At the mBJ level, In substituting for Mg (In_Mg) in rutile-type H2Mg (1 in 16) shows a total spin moment per cell of 0.999 Bohr magnetons and a largest local spin magnetic moment μ_spin of 0.369 Bohr magnetons.
According to SevenNet-0 (machine-learned potential), Mo12IrRhNi2 in Fm-3 has a polycrystalline shear modulus in the Voigt-Reuss-Hill approximation of 72.64 GPa, an isotropic Young's modulus in the Voigt–Reuss–Hill (VRH) scheme of 199.6 GPa, a frequency of the highest optical mode at Γ in the computed cell of 239.5 cm⁻¹ and a mixing energy relative to Mo6IrNi and Mo6RhNi in the Pm-3 structure of -0.863 meV per atom.
According to r²SCAN, B4C4LaY in P4/m, No. 83 has a density of states within about 0.4 eV of the Fermi energy of 0.178 states/eV per atom.
According to DFT-LDA, a (100) slab of AlBrN2Sn in I-4m2, No. 119 (5.5 Å film) (remark: doubtful: it includes the strain energy of another functional's geometry) has a surface formation energy of 1.14 J/m^2.
According to PBE+D3(BJ), a neutral S vacancy defect (Vac_S) in ordered GaSe0.75S0.25 in P3m1, No. 156 (32-atom cell) has a calculated maximum bandgap in the neighbourhood of the Fermi energy of 0.392 eV and a calculated HOMO-LUMO gap of 0.302 eV.
According to DFT-LDA, ScInAl2N4 in I-4 has a calculated maximum bandgap in the neighbourhood of the Fermi energy of 2.587 eV and a calculated HOMO-LUMO gap of 2.587 eV.
At the r²SCAN+rVV10 level, KLi3O4Pb in P-1, No. 2 shows a volume per atom of 12.1 Å3/atom. As measured, KLi3O4Pb (P-1) has a volume of 12.34 Å³/atom (diffraction).
At the GGA-PBE level, BiSSbTe2 in R3m, No. 160 shows a calculated energy band gap of 0.18 eV.
According to HSE, Cl substituting for O (Cl_O) (site 3 of 10) in O10Ta3V in Pm, No. 6 (5% Cl) has a calculated HOMO-LUMO gap of 2.302 eV, a total spin moment per cell of 1 Bohr magnetons and a largest local spin magnetic moment μ_spin of 0.987 Bohr magnetons.
According to GGA-PBEsol, a (100) slab of ordered Ga0.2Al0.8As in Imm2, No. 44 (4.0 Å film) has a calculated lowest direct band-gap energy E_dir of 1.829 eV.
According to GGA-PBEsol, the (100) surface of Bi2Pd in I4/mmm (5.0 Å film) (remark: doubtful: it includes the strain energy of another functional's geometry) has a surface formation energy of 0.71 J/m^2.
At the r²SCAN level, a thin (110)-oriented layer of LaNaO2 (about 8 Å thick, with Sm for the outermost La) shows a largest local spin magnetic moment μ_spin of 4.906 Bohr magnetons.
According to r²SCAN+D3(BJ), Al9Ga3N2O16 in P1, No. 1 (close pair) (remark: doubtful: it includes the strain energy of another functional's geometry) has a pair association energy (negative favors association) of 0.489 eV.
At the GGA-PBE level, ordered PbTe0.5Se0.5 in Cm, No. 8 shows a volume per atom of 33.7 Å3/atom.
At the DFT-LDA level, a (110) slab of cubic AlSb (4.4 Å film) (remark: doubtful: it includes the strain energy of another functional's geometry) shows a surface formation energy of 0.61 J/m^2.
At the r²SCAN level, Cu substituting for Mg (Cu_Mg) (4-fold site) in Hf3Mg2O8 in P63mc, No. 186 (1 in 4) (remark: doubtful) shows a total spin moment per cell of 1 Bohr magnetons and a largest local spin magnetic moment μ_spin of 0.705 Bohr magnetons.
According to PBE+D3(BJ), ordered MgCl0.5Br1.5 in P2/m, No. 10 has a volume per atom of 25.4 Å3/atom.
At the Stillinger-Weber (force field) level, Cd6SeTe5 in P31m, No. 157 shows a lowest zone-center optical phonon frequency (negative if imaginary) of 55.95 cm⁻¹.
According to GGA-PBE, the (11-20) surface of AgZn3 in P-6m2 (8.6 Å film) has a surface formation energy of 0.78 J/m^2.
According to GGA-PBEsol, AlInO6Sc2 in R3, No. 146 has a calculated energy band gap of 3.51 eV.
According to GGA-PBE, the (110) surface of PtAu in P4/mmm (12.1 Å film) (remark: doubtful: the k-mesh, or the interpolation on it, may be too coarse) has a density of states within about 0.2 eV of the Fermi energy of 0.922 states/eV per atom.
At the r²SCAN level, Ni substituting for In in InGaTe2 in R-3m (1 in 7) (remark: doubtful: it includes the strain energy of another functional's geometry) shows an energy of substitution of 0.88 eV.
According to GGA-PBEsol, HfN4Sc3 in Pm-3m, No. 221 has a volume per atom of 11.1 Å3/atom.
At the GGA-PBEsol level, a (10-10) slab of Co2Mg in P63/mmc, No. 194 (4.1 Å film) shows a density of states within about 0.2 eV of the Fermi energy of 1.555 states/eV per atom, a DOS spin polarization near EF of -66.78 % and a largest local spin magnetic moment μ_spin of 1.645 Bohr magnetons.